Ti5MoCo4 (space group P4/mmm), -1.5% biaxial strain in the (110) plane by vdW-DF-cx → near-Fermi-level density of states (DOS, window half-width ≈ 0.2 eV) 0.990 states/eV per atom
CsCl-type IrGa (space group Pm-3m) by r²SCAN → longitudinal sound velocity vl (polycrystalline) 4.515 km s⁻¹, polycrystalline transverse sound velocity 1.871 km s⁻¹, Debye temperature ΘD from the average sound velocity 262.1 K
Mg3Cu2In (space group P4/mmm), +1.5% biaxial strain in the (001) plane, other dimensions held by HSE06 → calculated energy band gap 0.00 eV
CuAl (space group #221) by PET-OMat-S (machine-learned potential) → mean atomic volume 13.2 Å^3/atom; vs expt.: CuAl (C2/m): volume = 14.03 Å³/atom (diffraction)
KAg3ZrSe4 (space group P-43m) by HISS → calculated min. direct gap 3.227 eV, directional harmonic mean hole mass ⟨1/mh*⟩⁻¹ 0.703 mₑ, GH 6.03 GPa, E_VRH 16.90 GPa, elastic stiffness constant C11 45.83 GPa, elastic stiffness constant C12 19.38 GPa
La2FeZnO6 (space group #148), under 20 GPa pressure by CHGNet 0.3.0 (machine-learned potential) (remark: without LO-TO splitting) → highest-frequency Γ mode without LO–TO splitting 871 1/cm
RuRh3Ga4 (space group #123) by rMS-RPBEl → mean atomic volume 13.6 Å^3/atom
B3 beryllium sulphide, (110) in-plane biaxial strain of -0.75% by DSH → calculated min. direct gap 7.384 eV
InAu2Bi (space group #59) by AM05 (remark: doubtful: it includes the strain energy of another functional's geometry) → heat of formation -0.14 eV/atom
LaNiGe2 (space group #166) by r2SCAN+rVV10 → product of resistivity and electron mean free path in the ab plane 19.41 10⁻¹⁶ Ω m², ρλ product along [001] 19.36 10⁻¹⁶ Ω m²
rock-salt InN (space group Fm-3m) by PBEsol → mean atomic volume 12.6 Å^3/atom; vs expt.: InN (P63mc): volume = 15.39 Å³/atom (diffraction)
YAgAs (space group #187) by LDA → heat of formation -0.77 eV/atom